First-principles data

[PBE+D3(BJ)] 1T-HfSe₂ (#164), -1.5% (0001) biaxial strain (remark: without LO-TO splitting): highest optical phonon frequency at Γ = 226 cm^-1
[PET-OMat-S (machine-learned potential)] Cu₄VO₄ (#82) (remark: without LO-TO splitting): highest optical phonon frequency at Γ = 696 cm^-1
[GGA-PBE] CuCdS₂ (#115) (remark: without LO-TO splitting): highest optical phonon frequency at Γ = 278 cm^-1
[PET-MAD-S 1.6 (machine-learned potential)] ZrWO₅ (#6) (remark: without LO-TO splitting): highest optical phonon frequency at Γ = 910 cm^-1
[PET-OMat-S (machine-learned potential)] ZnMgGa₂Ge₂ (#156) (remark: without LO-TO splitting): highest optical phonon frequency at Γ = 189 cm^-1
[GGA-PBEsol] TiO₂ (#154) (remark: without LO-TO splitting): highest optical phonon frequency at Γ = 975 cm^-1 [lab value: TiO2 (P42/mnm): highest zone-centre phonon 828 cm⁻¹ (300 K, polarised Raman)]
[PET-MAD-S 1.6 (machine-learned potential)] In2TeS (Fmmm) (remark: without LO-TO splitting): highest optical phonon frequency at Γ = 309 cm^-1
[WC] LiRhSc₂ (#225) (remark: without LO-TO splitting): highest optical phonon frequency at Γ = 399 cm^-1
[r²SCAN] hcp Cu (#194) (remark: without LO-TO splitting): highest optical phonon frequency at Γ = 253 cm^-1
[LDA] K4SnS4 (P-43m) (remark: without LO-TO splitting): highest optical phonon frequency at Γ = 336 cm^-1
[GGA-PBE] L10 NiFe, +1% biaxial strain parallel to (001), zero out-of-plane strain (remark: without LO-TO splitting): highest optical phonon frequency at Γ = 280 cm^-1
[GGA-PBEsol] NbTaC2 (R-3m), on the lattice of HfTaC2 (remark: without LO-TO splitting): highest optical phonon frequency at Γ = 629 cm^-1
[SevenNet-0 (machine-learned potential)] WSe₂, 2D sheet (remark: without LO-TO splitting): highest optical phonon frequency at Γ = 292 cm^-1
[revPBE+D3(BJ)] Li₃As (#139), using the Li₃Sb cell parameters (remark: without LO-TO splitting): highest optical phonon frequency at Γ = 374 cm^-1
[GGA-PBEsol] Sc₃InAl₂N₆ (#8), +1.5% biaxial strain parallel to (001), zero out-of-plane strain (remark: without LO-TO splitting): highest optical phonon frequency at Γ = 677 cm^-1
[PET-OMat-S (machine-learned potential)] GePb₇ (#215) (remark: without LO-TO splitting): highest optical phonon frequency at Γ = 155 cm^-1
[PET-OMAD-S (machine-learned potential)] SnGe₄SiN₈ (#160) (remark: without LO-TO splitting): highest optical phonon frequency at Γ = 905 cm^-1
[PET-MAD-S 1.6 (machine-learned potential)] ordered PbS₀.₅Se₀.₅ (#166) (remark: without LO-TO splitting): highest optical phonon frequency at Γ = 188 cm^-1
[SevenNet-0 (machine-learned potential)] HfGeN₂ (#123) (remark: without LO-TO splitting): highest optical phonon frequency at Γ = 316 cm^-1
[GGA-PBEsol] Al₃As₂Sb (#156), +1% biaxial strain parallel to (0001), zero out-of-plane strain (remark: without LO-TO splitting): highest optical phonon frequency at Γ = 366 cm^-1
[GGA-PBEsol] ScCuOTe (#25), +2% (001) biaxial strain (remark: without LO-TO splitting): highest optical phonon frequency at Γ = 341 cm^-1
[PET-OMAD-S (machine-learned potential)] ordered Sn₀.₂₅Ge₀.₇₅ (#164), +1.5% (0001) biaxial strain (remark: without LO-TO splitting): highest optical phonon frequency at Γ = 260 cm^-1
[MACE-MPA-0 (machine-learned potential)] InSn (P63/mmc) (remark: without LO-TO splitting): highest optical phonon frequency at Γ = 116 cm^-1
[Stillinger-Weber (force field)] Zn₅SSe₃Te (#44) (remark: without LO-TO splitting): highest optical phonon frequency at Γ = 428 cm^-1